DFT results

Crystal	Space group	Case	Functional	Remark	Result	lab value
double perovskite Cs₂NaSmCl₆	-	at 4 GPa	r2SCAN-L	-	total magnetic moment per atom 0.50 μ_B/atom	-
C₄H₄N₈	P2₁/c	at 6 GPa	HSE06+D3(BJ)	-	CBM effective mass 1.24 m0	-
OCl₂	I4₁/amd	-	EV93	doubtful	reciprocal of the direction-averaged inverse hole effective mass 5.362 m0	-
MgLi₂TiS₄	I-42m	-	DFT (PBEsol)	-	min. optical phonon freq. at Γ (imag. as negative) 102.9 cm⁻¹; average ε∞ 4.824; zero-frequency electronic refractive index (directional average) 2.196; Δn (ne − no) -0.069	-
Co₂FeSi	Fm-3m	-	HSE06 hybrid DFT	-	total magnetic moment per atom 1.50 μ_B/atom	saturation moment per atom 1.492 μB (L2_1 Heusler, 5 K, SQUID magnetometry)
C10H14O4Pt	P-1	+1% biaxial strain in the (001) plane	r2SCAN+rVV10	-	a 5.758 Å; b lattice parameter 6.848 Å; unit cell dimension c 7.874 Å; calculated density 2.469 g/cm3; mean nearest-neighbour distance 1.174 Å; shortest Pt–neighbor distance in the first coordination shell 1.985 Å	C10H14O4Pt (P-1): a = 5.724, b = 7.075, c = 7.942 Å (single crystal, 200 K, single-crystal X-ray diffraction, on the paper's own axes)
PtCo₂GeSi₂	Amm2	-	PET-OMat-S (machine-learned potential)	without LO-TO splitting	ω_max(Γ) 390 cm⁻¹	-
Pd₆AuCu	P4/mmm	+2.4% uniaxial strain along [001]	r2SCAN+SOC	-	theoretical Eg 0.00 eV	-
Ni3In4Sn	P4mm	-	r2SCAN meta-GGA	-	calculated density 8.643 g/cm3; mean nearest-neighbour distance 2.763 Å; a 3.141 Å; unit cell dimension c 14.69 Å; first-shell ⟨d⟩ at the Ni site 2.835 Å	-
Cu₃AuAg₆	C2	-	DFT (PBEsol)	-	enthalpy of formation 0.06 eV atom⁻¹	-
Ca₂MgAsN	P4/mmm	-	HSE06 hybrid DFT	-	enthalpy of formation -1.04 eV atom⁻¹	-
Ir3CuAl6	P3m1	+1% biaxial strain in the (0001) plane	r2SCAN meta-GGA	-	a 4.205 Å; unit cell dimension c 10.18 Å; calculated density 8.541 g/cm3; mean nearest-neighbour distance 2.491 Å; shortest Al–neighbor distance in the first coordination shell 2.428 Å; largest Al–ligand distance in the first coordination shell 3.188 Å	-